DFT results

- SnGeO₃ [R3m, No. 160]: BEEF-vdW volume 12 Å³ per atom
- WRuSi2 [P-6m2]: PET-OMAD-S (machine-learned potential) (remark: without LO-TO splitting) highest zone-center phonon frequency 459 cm⁻¹
- La₃Ag [P4/mmm, No. 123]: PET-OMat-S (machine-learned potential) shear modulus (Hill average) 15.30 GPa, Young's modulus (Hill average) 38.84 GPa, elastic constant C11 49.01 GPa, elastic constant C12 17.61 GPa, elastic constant C13 23.74 GPa, elastic constant C33 29.70 GPa
- CaRh₂GeP [I4mm, No. 107]: HSE06 density of states within about 0.2 eV of the Fermi level 0.289 states/eV per atom
- Ag2HgSiSTe3 [Cm]: GGA-PBEsol formation energy -0.1 eV per atom
- Pt₃Si [Pm-3m, No. 221]: MACE-MPA-0 (machine-learned potential) (remark: without LO-TO splitting) highest zone-center phonon frequency 193 cm⁻¹
- LaInAl₂N₄ [I-4, No. 82]: r²SCAN density 5.480 g/cm³, mean distance to the nearest neighbour 2.000 Å, lattice constant a 5.051 Å, lattice constant c 8.639 Å, mean distance from the La site to its 4 nearest neighbours 2.390 Å
- PbCd₂SSe₂ [P3m1, No. 156]: MACE-MPA-0 (machine-learned potential) lowest optical phonon at the zone centre (negative if imaginary) 27.56 cm⁻¹
- rhombohedral graphite (C) [R-3m], -0.8% biaxial strain in the (0001) plane: SCAN+rVV10 volume 9 Å³ per atom [experiment: unstrained C (R-3m): volume = 8.74 Å³/atom (diffraction)]
- KTlTeSe₄ [Cm, No. 8], under biaxial strain of +1.6% in the (001) plane: r²SCAN (remark: doubtful) mean electronic relative permittivity 9.305, long-wavelength refractive index (mean over directions) 3.050
- ordered GeS₀.₂₅Se₀.₂₅Te₀.₅ [R3m, No. 160]: rev-vdW-DF2 hole mass (harmonic mean over directions) 0.307 m_e, shear modulus (Hill average) 21.94 GPa, Young's modulus (Hill average) 55.21 GPa, elastic constant C11 92.37 GPa, elastic constant C12 25.35 GPa
- NiP₂O₆ [C2/m, No. 12], at the lattice parameters of NiV₂O₆: vdW-DF net magnetic moment 0.2 μB per atom
- ordered TiTa₀.₅Nb₀.₅Cu₄ [C2/m, No. 12], under biaxial strain of +1% in the (010) plane: LDA density of states within about 0.4 eV of the Fermi level 0.453 states/eV per atom
- cubic TiS2 [Fd-3m], -0.75% biaxial strain in the (110) plane: OFR2 volume 19 Å³ per atom [experiment: unstrained TiS2 (C2/m): volume = 39.12 Å³/atom (diffraction)]
- TiNbP₂ [P-3m1, No. 164]: GGA-PBEsol elastic constant C13 156.4 GPa, elastic constant C33 317.9 GPa, elastic constant C44 182.9 GPa, Drude plasma energy (mean over directions) 3.914 eV, Drude plasma energy (along c) 3.917 eV, resistivity times mean free path, ρλ (mean over directions) 12.17 10⁻¹⁶ Ω m²
- ordered Ta₀.₅Nb₀.₅NiGa [P-4m2, No. 115]: LDA volume 15 Å³ per atom
- zincblende GaSb, +2.4% (111) biaxial strain, out-of-plane dimension fixed: sX-LDA (remark: doubtful: the gap is so narrow that the bands may be crossed or inverted) calculated smallest direct gap 0.118 eV [experiment: unstrained GaSb (sphalerite, F-43m): band gap = 0.68 eV (298 K)]
- Al4GaN5 [Immm], -2.4% biaxial strain in the (001) plane: r²SCAN+D4 (remark: without LO-TO splitting) highest zone-center phonon frequency 830 cm⁻¹
- VTaC₂ [P4mm, No. 99]: GGA-PBEsol volume 10 Å³ per atom
- Al₂NP [P3m1, No. 156], at p = 3 GPa: r²SCAN lattice constant a 3.444 Å, lattice constant c 17.07 Å, density 2.812 g/cm³, mean distance to the nearest neighbour 2.021 Å, shortest distance from P to its first shell of neighbours 2.226 Å, longest distance from P to its first shell of neighbours 2.346 Å
- TiCoAgCu [P4mm, No. 99]: PET-OMat-S (machine-learned potential) lowest optical phonon at the zone centre (negative if imaginary) 120.6 cm⁻¹
- Ti2TaN3 [Immm]: r²SCAN+D3(BJ)-ATM volume 10 Å³ per atom
- MgAl2ZrO6 [P-3m1]: GGA-PBEsol (remark: doubtful) mean electron effective mass 3.83 electron masses
- ordered Hg₀.₄Zn₀.₆S₀.₂Se₀.₈ [R3m, No. 160]: r²SCAN lattice constant a 4.100 Å, lattice constant c 50.75 Å, density 6.373 g/cm³, mean distance to the nearest neighbour 2.474 Å, shortest distance from S to its first shell of neighbours 2.316 Å, longest distance from S to its first shell of neighbours 2.551 Å